First-principles data

ordered Rb0.5K2.5P [P3m1], -1.5% isotropic strain within the (0001) plane by DFT (LDA) => computed band gap 0.19 eV
Bi6WO12 [R-3] by DFT-HSE06 => computed band gap 3.42 eV
BaLa2Se3 [P-3m1] by LDA+SOC => computed band gap 0.00 eV
Cd2Be4S5Se [R3m] by PBE0 => computed band gap 3.63 eV
LiHTe [Ama2] by r²SCAN+D4 => computed band gap 2.44 eV
CuGa3P2Se2 [P-4m2] by DFT-HSE06 => computed band gap 1.59 eV
Pd3Cu2Ag [P-3m1] by DFT-HSE06 => computed band gap 0.00 eV
HfZr2NbN4 [I4/mmm] by DFT-HSE06 => computed band gap 0.00 eV
InGaS3 [Cmc2_1] by r²SCAN+D3(BJ) => computed band gap 2.29 eV [lab value: InGaS3 (P61): band gap = 2.73 eV (imaging spectroscopic ellipsometry)]
Ba2ZrSnO6 [I4/m] by r²SCAN+rVV10 => computed band gap 4.90 eV [lab value: BaZr0.5Sn0.5O3 (alloy, Pm-3m): band gap = 4.2 eV (UV-vis diffuse reflectance at room temperature)]
K2AgSb [Cmcm] by DFT-HSE06 => computed band gap 1.69 eV
Ag2HgSnS2Te2 [Fmm2] by HSE12+SOC => computed band gap 0.56 eV
Ga4PAsSb2 [P-4m2] by SCAN+rVV10 => computed band gap 0.16 eV
SrPt2Cu3 [P6/mmm] by DFT-r2SCAN => computed band gap 0.00 eV
zincblende CdSe, uniaxial strain ∥ [111]: -3% by MN15 => computed band gap 2.40 eV [lab value: unstrained CdSe (sphalerite, F-43m): band gap = 1.7 eV (300 K, direct)]
LaYV2O8 [I-4] by DFT-HSE06 => computed band gap 4.41 eV